First-principles data

Calculations on the zirconium aluminum antimonide Zr₆AlSb (space group P-6m2) (at a pressure of 7.5 GPa) with rSCAN yield a DOS within ~0.2 eV of EF of 0.751 states/eV per atom.
With DFT-PBEsol, we obtain for the magnesium zinc oxide Mg₂Zn₅O₇ (space group Cm) ((001) biaxial strain, ε = -1.2%) an average volume per atom of 11.7 Å3/atom.
Calculations on the scandium gallium oxide ScGa₃O₆ (space group R3) with MACE-MPA-0 (machine-learned potential) yield an average volume per atom of 10.5 Å3/atom.
With DFT-PBEsol, we obtain for tungsten mononitride (space group P6₃/mmc) (remark: doubtful: it includes the strain energy of another functional's geometry) an energy difference ΔE with respect to the I4/mmm phase of -192.7 meV/atom.
With DFT (LDA), we obtain for In2GaAs3 (space group I-4m2) a computed energy gap of 0.00 eV.
With DFT-PBEsol, we obtain for lithium hexafluoromanganate(IV) (space group P-42₁m) an average volume per atom of 11.2 Å3/atom. Experiment gives Li2MnF6 (P-3m1) a volume of 10.44 Å³/atom (diffraction).
With DFT-PBE, we obtain for the Hf-Zr compound HfZr (space group P-6m2) (at a pressure of 4.5 GPa) a DOS within ~0.2 eV of EF of 0.888 states/eV per atom.
With DFT-PBE, we obtain for the Ca-Mn-Ga compound CaMnGa₃ (space group P4/mmm) a computed gap between occupied and unoccupied bands at the sampled k-points (may overestimate the band gap, reported as 0 below 0.1 eV) of 0.00 eV.